compound  symmetry  system  functional  remark  result  measured
MoNiSiGe  Pmm2  -  PBE  -  density of states N(E) averaged over approximately EF ± 0.4 eV 0.549 states/eV per atom  -
Ga12PbSn  P4/mmm  at 6 GPa  PBE  doubtful  density of states N(E) averaged over approximately EF ± 0.4 eV 0.495 states/eV per atom  -
Mo3ReS8  P-6m2  -3.6% biaxial strain in the (0001) plane, other dimensions held  r2SCAN+D3(BJ)  -  density of states N(E) averaged over approximately EF ± 0.4 eV 0.210 states/eV per atom; strain energy per atom 33.71 meV atom⁻¹; average in-plane stress (σxx + σyy)/2 (tensile > 0) -9.316 GPa  -
ZrFe6Ge6  P6/mmm, No. 191  +2.4% biaxial strain in the (11-20) plane  PBEsol  -  density of states N(E) averaged over approximately EF ± 0.4 eV 0.958 states/eV per atom; spin polarization near the Fermi level -30.64 %; maximum atom-resolved spin moment 1.605 Bohr magnetons; strain energy per atom 14.41 meV atom⁻¹; average in-plane stress (σxx + σyy)/2 (tensile > 0) 6.679 GPa  unstrained ZrFe6Ge6 (P6/mmm): ordered moment 1.96 μB (for Fe, 2 K, powder neutron diffraction)
CoPtNi2Si4  P2_1/m, No. 11  -1.6% biaxial strain in the (001) plane  LDA (VWN)  -  density of states N(E) averaged over approximately EF ± 0.4 eV 0.313 states/eV per atom  -
NiSi  Pnma  on the lattice of TiSi  vdW-DF-cx  -  density of states N(E) averaged over approximately EF ± 0.4 eV 0.596 states/eV per atom  -
Zr2Fe3Ge  P63/mmc  -  AM05  -  density of states N(E) averaged over approximately EF ± 0.4 eV 0.681 states/eV per atom; spin polarization near the Fermi level -8.20 %; maximum atom-resolved spin moment 1.650 Bohr magnetons  -
VMo4Si10  I4/mmm, No. 139  +0.8% uniaxial strain along [001]  PBEsol  -  density of states N(E) averaged over approximately EF ± 0.4 eV 0.207 states/eV per atom; strain energy per atom 1.130 meV atom⁻¹; σ (uniaxial, tension positive) 3.578 GPa  -
In3PSb2  Fmmm, No. 69  -  PBE  doubtful: the cell's symmetry or starting geometry may have kept it from a lower structure  density of states N(E) averaged over approximately EF ± 0.4 eV 0.553 states/eV per atom  -
Hf2WVO8  C2/m, No. 12  -3% biaxial strain in the (001) plane  PBEsol  -  density of states N(E) averaged over approximately EF ± 0.4 eV 0.430 states/eV per atom; spin polarization near the Fermi level 53.60 %; maximum atom-resolved spin moment 2.013 Bohr magnetons  -
ZrNbCN  P4mm, No. 99  +3% uniaxial strain along [001], other dimensions held  r2SCAN  -  density of states N(E) averaged over approximately EF ± 0.4 eV 0.379 states/eV per atom; σ (uniaxial, tension positive) 13.76 GPa  -
V2CN  P-3m1, No. 164  spins alternating (10-10) planes  PBEsol  -  density of states N(E) averaged over approximately EF ± 0.4 eV 0.736 states/eV per atom; maximum atom-resolved spin moment 0.000 Bohr magnetons; energy difference E − EFM (reference initialized as FM) 1.87 meV per V atom  -
Ni5Ge3  C2/c  -2% uniaxial strain along [001]  PBEsol  -  density of states N(E) averaged over approximately EF ± 0.4 eV 0.524 states/eV per atom; strain energy per atom 2.721 meV atom⁻¹; σ (uniaxial, tension positive) -3.573 GPa  -
Ta5NbC6  Pmmm, No. 47  -  PBEsol  -  density of states N(E) averaged over approximately EF ± 0.4 eV 0.311 states/eV per atom  -
Mo2Ni3P  P6_3/mmc, No. 194  -2.25% biaxial strain in the (10-10) plane  r2SCAN  -  density of states N(E) averaged over approximately EF ± 0.4 eV 0.777 states/eV per atom  -
HfNb3O8  Immm, No. 71  at 12 GPa  LDA  -  density of states N(E) averaged over approximately EF ± 0.4 eV 0.466 states/eV per atom  -